Compound, Space group, System, experiment, Theory, Remark, Result
AgH4InO4, P2/m, -, -, PBE+D3(BJ), -, In-site bond length averaged over the 6 nearest neighbours 2.194 Å
NbMoN2, P-3m1, -, -, DFT (PBE), -, electronic DOS in a window of about ±0.2 eV centered on the Fermi energy 0.385 states/eV per atom; mean Fermi velocity ⟨v_F⟩ 6.147 10⁵ m/s
MgZnO2, C2/m, -, -, DFT (PBE), -, static relative permittivity 17.9
Sn2OF2, C2/m, -1.5% uniaxial strain along [001], -, DFT-LDA, "doubtful: the k-points may have missed a band edge, or a crossing of bands", hole effective mass (harmonic mean over directions) 0.859 mₑ
ordered ZnS0.75Se0.25, Pm, -, -, DFT (PBEsol), -, electron band mass 0.15 mₑ
La2O3, P6/mmm, -1% biaxial strain in the (0001) plane, unstrained La2O3 (Ia-3): volume = 18.62 Å³/atom (diffraction), DFT (PBEsol), -, V/N 22.0 Å3/atom
Sc2Te3, -, "2D sheet, +2% uniaxial strain along a shortest lattice vector", -, r2SCAN meta-GGA, -, theoretical minimum direct energy gap 1.367 eV
WSSe, R3m, +1.5% biaxial strain in the (0001) plane, "WSSe (alloy, P63/mmc): optical gap = 1.77 eV (1 layer, micro-photoluminescence peak)", PBE+D3(BJ), -, theoretical minimum direct energy gap 1.620 eV
TaWMo2N4, P3m1, -1% uniaxial strain along [0001], -, DFT (PBEsol), -, cell length a 2.853 Å; unit-cell edge length c 11.34 Å; theoretical density 12.73 g/cm^3; average distance from each atom to its closest neighbor 2.148 Å; shortest center-to-vertex distance in the N coordination polyhedron 2.122 Å; d_max from N to its first coordination shell 2.247 Å
ordered Zr0.5Ti0.5N, P3m1, -, -, DFT (PBEsol), -, ΔE_f -1.98 eV atom⁻¹
rock-salt RbBr, -, "+3% biaxial strain in the (110) plane, other dimensions held", "unstrained RbBr (Fm-3m): electronic permittivity = 2.34, refractive index = 1.553 (powder, at 589 nm, grain immersion in white light)", DFT (PBE), -, lowest q = 0 optical phonon frequency ν_opt (minus sign if imaginary) 58.65 cm⁻¹; one-third of the trace of the high-frequency dielectric tensor 2.391; long-wavelength refractive index n_∞ averaged over polarisation directions 1.546
TiCrO4, Pmn21, +2.25% shear strain between [010] and [001], -, DFT (PBE), -, electronic DOS in a window of about ±0.4 eV centered on the Fermi energy 0.188 states/eV per atom; spin polarization near the Fermi level 100 %; highest spin moment of any atom 2.241 Bohr magnetons
InGaAlN3, Cc, +1.2% biaxial strain in the (100) plane, -, HSE06@PBE, -, theoretical band gap 2.71 eV
L21 VFe2Al, -, -2% biaxial strain in the (110) plane, -, DFT (PBE), -, lowest q = 0 optical phonon frequency ν_opt (minus sign if imaginary) 239.4 cm⁻¹
LaYO3, Cm, -, -, MACE-MPA-0 (machine-learned potential), -, ΔE_f -3.61 eV atom⁻¹
Sr2BiTaO6, R-3, -, -, DFT (PBEsol), -, V/N 14.7 Å3/atom